Simulation summary

Within HISS+SOC, ZnPd<sub>2</sub>RuSc<sub>4</sub> in R-3m is found to have a V/N of 17.7 A^3/atom.

TiSnSe<sub>4</sub> in P-42c was studied in r2SCAN, where its V/N equals 30.1 A^3/atom.

As measured, MgAl2S4 (Pnma) has a volume of 19.10 Å³/atom (diffraction). MgAl2S4 in R-3m was studied in rev-vdW-DF2, where its V/N equals 20.6 A^3/atom.

Within r2SCAN, ordered BeGe<sub>0.5</sub>Si<sub>0.5</sub>Sb<sub>2</sub> in I-4 is found to have a V/N of 25.1 A^3/atom.

Within HSE06, ordered CdS<sub>0.75</sub>Se<sub>0.25</sub> in Pmc2<sub>1</sub> is found to have a V/N of 26.4 A^3/atom.

In the lab, C4H9NO4S (Pc) shows a volume of 9.66 Å³/atom (133 K, diffraction). Within r2SCAN+D4, C<sub>4</sub>H<sub>9</sub>NO<sub>4</sub>S in Pc is found to have a V/N of 9.3 A^3/atom.

When unstrained MgF2 (P42/mnm) is measured, the volume is 10.73 Å³/atom (diffraction). rutile MgF<sub>2</sub> (-1% (001) biaxial strain) was studied in r2SCAN+D3(BJ), where its V/N equals 10.5 A^3/atom.

Within SCAN+rVV10, ordered In<sub>0.25</sub>Ga<sub>0.75</sub>Sb<sub>0.5</sub>As<sub>0.5</sub> in P3m1 is found to have a V/N of 26.8 A^3/atom.

Zr<sub>2</sub>HfN<sub>3</sub> in P2<sub>1</sub>/m was studied in PBEsol, where its V/N equals 11.7 A^3/atom.

Within SG4, ordered Zr<sub>0.25</sub>Ti<sub>0.75</sub>O<sub>2</sub> in Pm (uniaxially strained by -1.2% along [010]) is found to have a V/N of 12.0 A^3/atom.

Within PET-OMat-S+D3(BJ) (machine-learned potential), ordered GaSe<sub>0.5</sub>S<sub>0.5</sub> in Cm (remark: doubtful: it relaxed to a cell whose proportions differ from the given one's by over 8%) is found to have a V/N of 22.7 A^3/atom.

Within HSEsol, Ga<sub>3</sub>Ag<sub>4</sub>MgCa<sub>2</sub> in P-4m2 is found to have a V/N of 20.9 A^3/atom.

Within SevenNet-l3i5 (machine-learned potential), GaZr<sub>4</sub>SiC<sub>2</sub> in P-6m2 is found to have a V/N of 16.7 A^3/atom.

Within PBEsol, Sc3BiN in Pm-3m is found to have a V/N of 17.6 A^3/atom.

Sn2Zn2SeTe3 in P3m1 was studied in rev-vdW-DF2, where its V/N equals 34.8 A^3/atom.

Ni3Sn-type InTi<sub>3</sub> (uniaxially strained by -0.5% along [1-100]) was studied in SevenNet-l3i5 (machine-learned potential), where its V/N equals 18.2 A^3/atom.